First-principles data

Within rev-vdW-DF2, AlIn3Se4 (space group P1) is found to have a cell volume per atom of 28.6 A^3/atom. tetragonal lithium zinc orthogermanate (space group #121) was studied in PBEsol, where its cell volume per atom equals 10.7 A^3/atom. hexagonal NpAlGa (space group #191) was studied in PBEsol, where its length of lattice vector a equals 4.739 Å, its unit cell dimension c equals 11.10 Å, its mass per unit volume equals 10.27 g/cm3, its mean distance to the closest neighbouring atom equals 2.729 Å, its minimum distance from Np to its nearest neighbors equals 2.659 Å and its longest Np bond length in the first coordination shell equals 3.111 Å. rhombohedral NiHgF6 (space group #148) was studied in PBEsol (remark: doubtful), where its static dielectric constant ε0 equals 9.6. Within r2SCAN, Pb4CdS4Te (space group I4/m) (+1% uniaxial strain along [100], other dimensions held) is found to have an average electron effective mass of 0.24 m_0. Within r2SCAN, tetragonal Ta8Co (space group #139) is found to have a calculated energy band gap of 0.00 eV. Within PBEsol, rhombohedral Nb2V3Fe (space group #166) (+1.6% biaxial strain parallel to (0001), zero out-of-plane strain) (remark: doubtful: the average over energy may be far from the value at the Fermi level itself, and can even change the other way) is found to have a density of electronic states g(E) within roughly 0.2 eV on either side of the Fermi level of 0.960 states/eV per atom. trigonal Ga5Al3Te3Se5 (space group #156) (at 1 GPa) was studied in rev-vdW-DF2, where its cell volume per atom equals 26.3 A^3/atom. Within rSCAN, RbCuGaF6 (space group P312) (remark: doubtful: it includes the strain energy of another functional's geometry) is found to have a formation energy of -2.56 eV atom⁻¹. rhombohedral CAl4Cl6O (space group #160) (at 1 GPa) was studied in rVV10, where its calculated Eg^dir equals 2.418 eV. Within PBEsol, orthorhombic TiPdGe (space group #62) (-0.5% (100) biaxial strain) is found to have a cell volume per atom of 15.1 A^3/atom. Measurements on unstrained TiPdGe (P-62m) find a volume of 15.52 Å³/atom (293 K, diffraction). Within r2SCAN, monoclinic Zr4Fe2Pt2SbAs3 (space group #5) (-1.5% (100) biaxial strain) (remark: doubtful) is found to have an average electron effective mass of 0.62 m_0. cubic KPN2 (space group #227) was studied in mBEEF, where its cell volume per atom equals 12.7 A^3/atom. orthorhombic Pd2AgCu3 (space group #70) was studied in r2SCAN+D3(BJ), where its density of electronic states g(E) within roughly 0.4 eV on either side of the Fermi level equals 0.332 states/eV per atom and its ΔE relative to I4/mmm equals 32.66 meV per atom. monoclinic Ti4In2Sn5Ge (space group #8) was studied in r2SCAN, where its average nearest-neighbor distance at the 12-coordinate In site equals 3.109 Å. Within PET-OMat-S (machine-learned potential), tetragonal Ti2Ru2CoCuAl2 (space group #115) is found to have an incompressibility of 180 GPa.